Task: estimate the DFT-LDA result for the zinc telluride ZnTe [F-43m] ([001] axis strained uniaxially by +2.4%).
Answer: computed smallest valence-to-conduction band gap at the same k-point 1.259 eV
Experimentally, unstrained ZnTe (F-43m) has a band gap of 2.39 eV (2 K).

Q: What does r²SCAN give for the Zr-Os-Ga compound ZrOsGa [P-62m]?
A: The N(E) within ~0.2 eV of EF is 0.236 states/eV per atom.

Q: What does r²SCAN give for NaCO3 [R-3c]?
A: The heat of formation is -1.40 eV per atom.

Task: estimate the GFN1-xTB (tight binding) result for the gallium aluminum arsenide Ga2AlAs3 [C222].
Answer: bulk modulus K 59 GPa

Task: estimate the r²SCAN result for the W-Mo-Pt compound W2MoPt [P4/mmm].
Answer: volume 15.5 Å^3/atom

Q: What does r2SCAN0 give for monoclinic wolframite ScNbO4 ((001) in-plane biaxial strain of +3%)?
A: The computed smallest valence-to-conduction band gap at the same k-point is 6.229 eV.
Experimentally, unstrained ScNbO4 (monoclinic wolframite-type, P2/c) has a band gap of 4.8 eV (powder, UV-vis diffuse reflectance).

Task: estimate the PET-MAD-S 1.6 (machine-learned potential) result for ordered Cd0.25Zn0.75S0.75Se0.25 [R3m] (+1.5% shear deformation between [0001] and [11-20]).
Answer: lowest zone-centre optic mode frequency (negative when imaginary) 39.41 cm⁻¹

Q: What does TASK give for the copper tin chloride Cu2SnCl6 [R3] (remark: doubtful)?
A: The hole effective mass mh* harmonically averaged over directions is 4.068 mₑ.

Task: estimate the rigid-ion Morse (force field) result for ZnGeO3 [Amm2] ([010] axis strained uniaxially by +2%).
Answer: elastic strain energy 3.395 meV/atom and uniaxial normal stress (compression negative) 3.903 GPa

Task: estimate the HSE result for the nickel copper telluride NiCuTe [F-43m].
Answer: N(E) within ~0.2 eV of EF 0.392 states/eV per atom and average Fermi velocity 7.974 10⁵ m/s

Task: estimate the HSE result for the lead cadmium selenide PbCd5Se6 [R3].
Answer: heat of formation -0.69 eV per atom

Task: estimate the DFT-LDA result for the cesium scandium cadmium bromide CsScCdBr6 [P312].
Answer: heat of formation -1.75 eV per atom

Task: estimate the r2SCAN+D3(BJ) result for the strontium niobium oxide Sr2NbO4 [I4/mmm] (at a pressure of 5 GPa).
Answer: N(E) within ~0.2 eV of EF 0.390 states/eV per atom

Task: estimate the r²SCAN result for CdSnPAs [I212121] ((100) in-plane biaxial strain of -1%).
Answer: elastic strain energy 1.332 meV/atom and average of the two in-plane principal stresses (tension taken as positive) -0.806 GPa

Task: estimate the PET-OMat-S (machine-learned potential) result for MnRu2Al [R-3m].
Answer: heat of formation -0.40 eV per atom

Q: What does GW (G0W0@r2SCAN) give for ordered AgGaTe1.5S0.5 [C2]?
A: The computed bandgap energy is 1.42 eV.

Task: estimate the B1WC result for ordered ZnS0.25Se0.75 [Cm] ((001) in-plane biaxial strain of -0.5%).
Answer: computed bandgap energy 2.38 eV

Q: What does HSE give for the zirconium aluminum nitride Zr2AlN [R-3m]?
A: The heat of formation is -1.14 eV per atom.

Task: estimate the SevenNet-l3i5+D3(BJ) (machine-learned potential) result for the scandium yttrium gallium oxide Sc6YGaO12 [R-3].
Answer: volume 12.1 Å^3/atom

Task: estimate the PBEsol+DMFT result for ordered MoS0.5Te1.5 [P-3m1] ((0001) in-plane biaxial strain of -2%).
Answer: maximum dynamically screened moment of a d shell in the paramagnetic state 0.032 μB and max. d-shell μ_inst 1.770 μB

Task: estimate the PBEsol+SOC result for the calcium cobalt platinum oxide CaCoPtO6 [P312].
Answer: net magnetization 0.27 μB/atom

Q: What does HSE give for Hf2Zr2CN3 [P4mm] (remark: without LO-TO splitting)?
A: The maximum zone-center phonon frequency (no LO-TO splitting) is 590 cm⁻¹.

Task: estimate the LAK result for rutile HfO2 ((001) in-plane biaxial strain of -2%).
Answer: elastic strain energy 13.98 meV/atom and average of the two in-plane principal stresses (tension taken as positive) -8.376 GPa

Task: estimate the DFT-LDA result for K3BrCl2F6 [C2/m] (remark: doubtful: it includes the strain energy of another functional's geometry).
Answer: heat of formation -1.93 eV per atom

Task: estimate the HSE result for CaLaS2F [P4/nmm].
Answer: volume 22.9 Å^3/atom

Q: What does GGA-PBEsol give for TiV3 [Fm-3m]?
A: The N(E) within ~0.2 eV of EF is 1.928 states/eV per atom, the average Fermi velocity is 3.325 10⁵ m/s, the ħω_p (directional average) is 7.218 eV and the (ρλ)_avg over directions is 3.667 10⁻¹⁶ Ω m².

Q: What does TPSS give for the yttrium zirconium arsenide Y2ZrAs3 [I4/mmm]?
A: The computed bandgap energy is 0.00 eV.

Task: estimate the GW (G0W0@r2SCAN) result for ordered AgGaSe0.5S0.5Te [C2] ((001) in-plane biaxial strain of +1%).
Answer: computed smallest valence-to-conduction band gap at the same k-point 1.400 eV

Q: What does HSE06+BSE give for Li3Nb2BiO9 [P-3m1]?
A: The lowest direct exciton binding energy is 0.501 eV and the n at 589 nm including e–h interaction is 2.291.

Task: estimate the r2SCAN+SOC result for the sodium mercury fluoride Na3HgF6 [R3].
Answer: volume 14.2 Å^3/atom

Q: What does r²SCAN give for Mg3ZnGe8 [R-3m] (remark: without LO-TO splitting)?
A: The maximum zone-center phonon frequency (no LO-TO splitting) is 283 cm⁻¹.

Task: estimate the r2SCAN+D3(BJ) result for RbAlTe2 [C2/c] (on the lattice of CsAlTe2).
Answer: lowest zone-centre optic mode frequency (negative when imaginary) 16.98 cm⁻¹, ε∞ (isotropic average) 4.319 and long-wavelength refractive index n∞ averaged over polarisation directions 2.078